DFT results

CmTaO4 [C2/c]; DFT (r2SCAN); calculated band gap with spin-orbit coupling: 3.32 eV
Zr4Au2In5 intermetallic [P2/m]; DFT (r2SCAN); calculated band gap with spin-orbit coupling: 0.00 eV
NiPd2Pt5 intermetallic [I4/mmm]; DFT (r2SCAN); calculated band gap with spin-orbit coupling: 0.00 eV
Hg3Tl4S2 (mercury thallium sulfide) [C2/m]; hybrid DFT (HSE06); calculated band gap with spin-orbit coupling: 0.00 eV
CaSbSe2F [P4/nmm]; hybrid DFT (HSE06); calculated band gap with spin-orbit coupling: 0.10 eV
Li4Sm3DyTe8 [R-3m]; hybrid DFT (HSE06) (remark: 4f levels left out); calculated band gap with spin-orbit coupling: 1.13 eV
ScPt6Al intermetallic [P4/mmm]; DFT (r2SCAN); calculated band gap with spin-orbit coupling: 0.00 eV
Ca3AgAl3Sn2 intermetallic [P-62m]; DFT (r2SCAN); calculated band gap with spin-orbit coupling: 0.00 eV
BaSrIn2Sn2 intermetallic [P63/mmc]; DFT (r2SCAN); calculated band gap with spin-orbit coupling: 0.00 eV
Y2PdPt intermetallic [P21/m]; DFT (r2SCAN); calculated band gap with spin-orbit coupling: 0.00 eV
platinum ditelluride [P63mc]; r2SCAN+rVV10; calculated band gap with spin-orbit coupling: 0.00 eV [experiment: PtTe2 (1T monolayer, P-3m1): band gap = 0.51 eV (monolayer, film, scanning tunneling spectroscopy)]
LaIr2Zn2 intermetallic [P4/mmm]; DFT (r2SCAN); calculated band gap with spin-orbit coupling: 0.00 eV
Y8PtSe4S3 [R-3m]; hybrid DFT (HSE06); calculated band gap with spin-orbit coupling: 0.00 eV
TiSnSe4 (titanium tin selenide) [P2/m]; hybrid DFT (HSE06); calculated band gap with spin-orbit coupling: 0.00 eV
BiInS2 [P2]; r2SCAN+rVV10; calculated band gap with spin-orbit coupling: 0.00 eV
Sr2Bi3 intermetallic [Immm]; r2SCAN+rVV10; calculated band gap with spin-orbit coupling: 0.00 eV
VPd2Au6 intermetallic [C2/m]; DFT (r2SCAN); calculated band gap with spin-orbit coupling: 0.00 eV
Sc3Zr2TaN6 (scandium zirconium tantalum nitride) [C2/m]; DFT (r2SCAN); calculated band gap with spin-orbit coupling: 0.00 eV
Pt2Bi intermetallic [C2/m]; DFT (r2SCAN); calculated band gap with spin-orbit coupling: 0.00 eV
Zr2IrPt3Si4 (zirconium iridium platinum silicide) [P-4m2]; DFT (r2SCAN); calculated band gap with spin-orbit coupling: 0.00 eV
Ba2AlTe4 (barium aluminum telluride) [P21/m]; hybrid DFT (HSE06); calculated band gap with spin-orbit coupling: 0.00 eV
BaPt5Ga2 [Immm]; DFT (r2SCAN); calculated band gap with spin-orbit coupling: 0.00 eV
Ag4Au3In intermetallic [Immm]; DFT (r2SCAN); calculated band gap with spin-orbit coupling: 0.00 eV
Nb2RuPt6 [C2/m]; DFT (r2SCAN); calculated band gap with spin-orbit coupling: 0.00 eV
Mg2PtNpO8 (magnesium platinum neptunium oxide) [Cmmm]; DFT (r2SCAN); calculated band gap with spin-orbit coupling: 0.00 eV
HgSbAs [C2/m]; hybrid DFT (HSE06); calculated band gap with spin-orbit coupling: 0.00 eV
CaPtAs2 (calcium platinum arsenide) [P2/m]; DFT (r2SCAN); calculated band gap with spin-orbit coupling: 0.00 eV
Ba5LaTe6 (barium lanthanum telluride) [C2/m]; r2SCAN+rVV10; calculated band gap with spin-orbit coupling: 0.00 eV
La4SnSe3 (lanthanum tin selenide) [I4/mmm]; hybrid DFT (HSE06); calculated band gap with spin-orbit coupling: 0.00 eV
Sc4CTe2Se [P2/m]; hybrid DFT (HSE06); calculated band gap with spin-orbit coupling: 0.00 eV
Ba2TaAs3 (barium tantalum arsenide) [Cmcm]; hybrid DFT (HSE06); calculated band gap with spin-orbit coupling: 0.00 eV
Ba8InSn2 [C2/m]; DFT (r2SCAN); calculated band gap with spin-orbit coupling: 0.00 eV